Calculated properties

We ran WC on In substituting for Cd in Ti2CdPb [Pmmm] (1 in 8) (remark: doubtful: it includes the strain energy of another functional's geometry) and found that its substitution energy is -0.20 eV.

We ran LDA on MoTe₄Br [P1̄] (remark: doubtful) and found that its electron effective mass is 0.49 electron masses.

When a (100)-oriented GaAlAg₂As₂I₂ surface [C2] (slab thickness = 9.2 Å) is calculated with PBEsol, the mean distance to the nearest neighbour is 2.495 Å, the distance between the film's outermost nuclei is 8.154 Å and the shortest distance between two atoms is 2.361 Å.

When Bi4SeTe5 [P2/m] is calculated with PBE+D3, the calculated smallest direct gap is 0.149 eV.

When CuNiSe₂S₂ [P2/m] is calculated with PBEsol, the formation energy is -0.21 eV per atom.

When a (112̄0)-oriented AlGaAs₂ surface [P3m1] (slab thickness = 6.0 Å) is calculated with PBEsol, the calculated band gap is 0.85 eV.

We ran PBEsol on the (0001) surface of C40 TaSi2 [P6222] (11.0 Å film) and found that its density of states within about 0.2 eV of the Fermi level is 0.737 states/eV per atom.

We ran PBE on a thin film exposing the (001) face of ZnMg₂ (thickness ≈ 10 Å, indexed as {0001} in the underlying hexagonal cell, Cd substituted for the outermost Mg) (remark: doubtful) and found that its density of states within about 0.2 eV of the Fermi level is 0.380 states/eV per atom.

When InAl4Sb5 [R3m] is calculated with PBE, the calculated smallest direct gap is 0.637 eV.

When a (001)-oriented Cu surface (slab thickness = 10.9 Å) is calculated with PBE, the density of states within about 0.2 eV of the Fermi level is 0.304 states/eV per atom.

When a (110)-oriented AlCuNiAg surface [P4mm] (slab thickness = 4.1 Å) is calculated with PBEsol, the mean distance to the nearest neighbour is 2.459 Å, the distance between the film's outermost nuclei is 2.491 Å and the shortest distance between two atoms is 2.369 Å.

We ran PBEsol on the (010) surface of SiSn [Cm] (4.2 Å film, hydrogen-capped) and found that its ionization energy is 4.92 eV.

We ran r2SCAN on a (010)-oriented Mo₂W₃ surface [Fmmm] (slab thickness = 6.8 Å) and found that its density of states within about 0.2 eV of the Fermi level is 0.854 states/eV per atom.

We ran PBE on VNb₃C₂N₂ [P3m1] and found that its density of states within about 0.4 eV of the Fermi level is 0.544 states/eV per atom.

We ran PBE on a (112̄0)-oriented In₂CO surface [P3m1] (slab thickness = 5.5 Å) and found that its mean distance to the nearest neighbour is 2.160 Å, its distance between the film's outermost nuclei is 4.119 Å and its shortest distance between two atoms is 2.134 Å.

We ran HSE06@PBE on a two-dimensional structure of BiSbTe₃ [R3m] (number of layers: 3) and found that its calculated band gap is 0.56 eV.

We ran LDA on a (101̄0)-oriented wurtzite GaAs surface (slab thickness = 13.7 Å) and found that its electron affinity is 4.23 eV. In the lab, GaAs (F-43m) shows an electron affinity of 4.07 eV (p-type).

We ran PBEsol on InScN₂ [R3̄m] (+1.2% biaxial strain in the (0001) plane ({111} of the parent cubic lattice)) and found that its lattice constant a is 3.291 Å and its lattice constant c is 15.46 Å.

We ran revPBE on heazlewoodite (Ni₃S₂) and found that its density of states within about 0.2 eV of the Fermi level is 0.452 states/eV per atom.

When a neutral Sn vacancy in antifluorite Mg2Sn [Fm-3m] (24-atom cell, Mg-rich) is calculated with PBEsol, the formation energy is 1.54 eV.

We ran optB88-vdW on a neutral S vacancy (V_S) (next to 3 Sn) in Pt₃SnS₂Se₆ [P3m1] (36-atom supercell) and found that its density of states within about 0.4 eV of the Fermi level is 0.137 states/eV per atom.

We ran PBE+D3(BJ) on a neutral Te vacancy (V_Te) (next to 3 Mo) in WMoS₂Te₂ [P3m1] (24-atom supercell) and found that its mean outward shift of the defect site's first shell of neighbours is -0.052 Å and its largest shift of a host atom is 0.074 Å.

When the (111) surface of LaB6 [Pm-3m] (11.9 Å film) is calculated with PW91, the work function is 4.02 eV. Experiment gives it a work function of 2.8 eV (single crystal, (111) face, 300 K, field-emission retarding potential).

We ran MACE-MPA-0 (machine-learned potential) on a (101)-oriented α-cristobalite-like CO₂ surface (slab thickness = 9.9 Å) and found that its surface energy is -0.27 J/m².